Computed values

Crystal, Space group, System, Theory, Remark, ω_max(Γ) [cm^-1], experiment
Na2Be3S4, P-6m2, +1.2% biaxial strain in the (0001) plane, DFT-PBEsol, without LO-TO splitting, 705, -
wurtzite AlP, P63mc, "+2% uniaxial strain along [1-100], other dimensions held", GFN1-xTB (tight binding), without LO-TO splitting, 360, -
cubic antiperovskite Ca3GeO, Pm-3m, -, PET-MAD-S 1.6 (machine-learned potential), without LO-TO splitting, 343, -
TiZr2Hf2N5, Immm, -, PET-OMat-S (machine-learned potential), without LO-TO splitting, 555, -
δ-AuSn, P63/mmc, +1.5% shear strain between [0001] and [11-20], DFT-PBE, doubtful: the differences between the cells may be largely numerical noise or rounding; without LO-TO splitting, 151, -
Zn3MgO4, P-4m2, "ε = +4.5% along [110], all other strain components zero", MACE-MPA-0 (machine-learned potential), without LO-TO splitting, 531, -
Bi2ZnCdK2, P-6m2, -, PET-MAD-S 1.6 (machine-learned potential), without LO-TO splitting, 159, -
KAlSiO4, P31c, -1% biaxial strain in the (0001) plane, DFT-PBEsol, without LO-TO splitting, 1099, -
SiGe, P3m1, -0.75% (0001) biaxial strain, PET-OMAD-S (machine-learned potential), without LO-TO splitting, 462, "Si0.5Ge0.5 (diamond-type random alloy, Fd-3m): highest zone-centre phonon = 490 cm⁻¹ (film, 300 K, Raman scattering)"
NiMnAsBr, P3m1, -, PET-OMat-S (machine-learned potential), without LO-TO splitting, 243, -
CaB6 (calcium hexaboride), Pm-3m, -, DFT-PBE, without LO-TO splitting, 1265, "highest zone-centre phonon = 1291 cm⁻¹ (13 K, Raman scattering)"
Zn4S3Se, P3m1, at 1.5 GPa, Stillinger-Weber (force field), without LO-TO splitting, 473, -
ZnMgO2, Pmc2_1, uniaxially strained by +1% along [100], DFT-PBEsol, without LO-TO splitting, 544, -
NbScBa2O6, Pmm2, -, DFT-PBEsol, without LO-TO splitting, 734, -
GeSiO4, Cmmm, in the unit cell of SnSiO4, DFT-PBEsol, without LO-TO splitting, 710, -
Cd2Zn3Se2Te3, Cm, -, SevenNet-l3i5 (machine-learned potential), without LO-TO splitting, 192, -
Al4Ni3Pt, Pm, -, PET-OMat-S (machine-learned potential), without LO-TO splitting, 376, -
Cu2Sc, I4/mmm, under 15 GPa pressure, RPBE, without LO-TO splitting, 308, -
MgGeNP, P3m1, -1% uniaxial strain along [11-20], DFT-PBEsol, without LO-TO splitting, 704, -
AgAlO2, Pna21, +2.4% biaxial strain in the (010) plane, DFT-PBEsol, without LO-TO splitting, 825, "unstrained AgAlO2 (3-layer polytype, R-3m): highest zone-centre phonon = 711 cm⁻¹ (powder, Raman)"
ZnCdMgO3, P3m1, uniaxially strained by +0.75% along [1-100], DFT-PBE, without LO-TO splitting, 506, -
Cd2SSe, P3m1, "ε = +1.5% along [0001], all other strain components zero", DFT-PBE, without LO-TO splitting, 241, -
BC2As, Pmm2, -1% (100) biaxial strain, PET-MAD-S 1.6 (machine-learned potential), without LO-TO splitting, 996, -
AuLiO, I4/mmm, -, PBE+D3, without LO-TO splitting, 681, -
LaYO3 (lanthanum yttrium oxide), P3m1, uniaxially strained by +0.75% along [0001], PET-OMAD-S+D3(BJ) (machine-learned potential), without LO-TO splitting, 467, -
LiNbNCl, P-6m2, -, MACE-MPA-0 (machine-learned potential), without LO-TO splitting, 607, -
InGa3Sb4, Pm, -, PET-MAD-S 1.6 (machine-learned potential), without LO-TO splitting, 214, -
HfC (hafnium carbide), Fm-3m, in the unit cell of TaC, DFT-PBE, without LO-TO splitting, 529, -
FeSbAs, Pmn2_1, -, DFT (LDA), without LO-TO splitting, 321, -
TiBaTe2H2, Pmm2, +2.25% (100) biaxial strain, SevenNet-0 (machine-learned potential), without LO-TO splitting, 1771, -
Zr3Nb2Cr3N8, Pm, -, MACE-MPA-0 (machine-learned potential), without LO-TO splitting, 500, -
HfGeO4 (hafnium germanate), Cmmm, -, DFT-PBEsol, without LO-TO splitting, 800, -